Computed values

crystal  symmetry  system  theory  remark  result  experiment
delafossite CuAlO2  R-3m  -  DFT-PBE  doubtful  harmonic average of the effective mass of holes over crystal directions 2.302 m_0  hole mass = 0.6 m_e (delafossite 3R, single crystal, in the basal plane, 300 K, ARPES)
WMo  R-3m  -  vdW-DF2  -  electronic DOS in a window of about ±0.4 eV centered on the Fermi energy 0.621 states/eV per atom; configurational energy (Cmmm ordering taken as zero) -2.076 meV atom⁻¹  -
K2CaC2O6  R-3m  -  DFT (r2SCAN)  -  conduction-band effective mass 0.86 m_0  -
ordered Ge0.375Si0.625  Amm2  -  DFT-PBEsol  -  cell volume per atom 21.0 A^3/atom  -
HfTa3O8  P4/mmm  -  PBE+rVV10L+U  doubtful  electronic DOS in a window of about ±0.4 eV centered on the Fermi energy 0.746 states/eV per atom  -
cadmium metastannate  R32  -  MACE-MPA-0 (machine-learned potential)  -  bulk modulus B 138 GPa  CdSnO3 (phase not stated): bulk modulus = 185 GPa
rocksalt lanthanum monosulfide  Fm-3m  +2% (001) biaxial strain  PBE+D3(BJ)  -  cell volume per atom 25.5 A^3/atom  unstrained LaS (Fm-3m): volume = 24.24 Å³/atom (diffraction)
Ge3Se2Te  Immm  -  DFT-PBEsol  -  calculated band-gap energy 0.00 eV  -
ordered Sb2S1.5Se1.5  P2_1/m  +1% (001) biaxial strain  r2SCAN+D3(BJ)  -  calculated band-gap energy 0.99 eV  Sb2S1.5Se1.5 (alloy, Pnma): band gap = 1.33 eV (nanostructure, optical absorption)
hexagonal vanadium diboride  -  +1.6% strain along [1-100], no Poisson relaxation  DFT-PBEsol  without LO-TO splitting  highest Γ-point phonon frequency 923 cm⁻¹  -
MoCd3  Pm-3m  -  DFT-PBE  -  bulk modulus B 103 GPa  -
TiSnS3Se  P3m1  -  PBE+D3(BJ)  -  cell volume per atom 21.1 A^3/atom  -
YFe4Al8  I4/mmm  +0.8% (001) biaxial strain  DFT-PBEsol  -  net magnetic moment μ 0.40 μB/atom  -
Al2Cu  P-3m1  +4.5% biaxial strain parallel to (11-20), zero out-of-plane strain  EAM (force field)  doubtful: it relaxed to a cell whose proportions differ from the given one's by over 8%  lowest zone-center optical phonon frequency (negative if imaginary) 75.18 cm⁻¹  -
V6SiAs  Pm-3  -  PET-OMAD-S (machine-learned potential)  -  lowest zone-center optical phonon frequency (negative if imaginary) 168.9 cm⁻¹  -
RuCo3GeSi3  R3  -  PET-OMat-S (machine-learned potential)  -  elastic modulus C44 95.06 GPa; Hill-averaged Poisson ratio 0.294; isotropic aggregate V_P 6.505 km/s; shear sound speed (polycrystalline) 3.514 km/s; Debye characteristic temperature from elastic data 511.6 K  -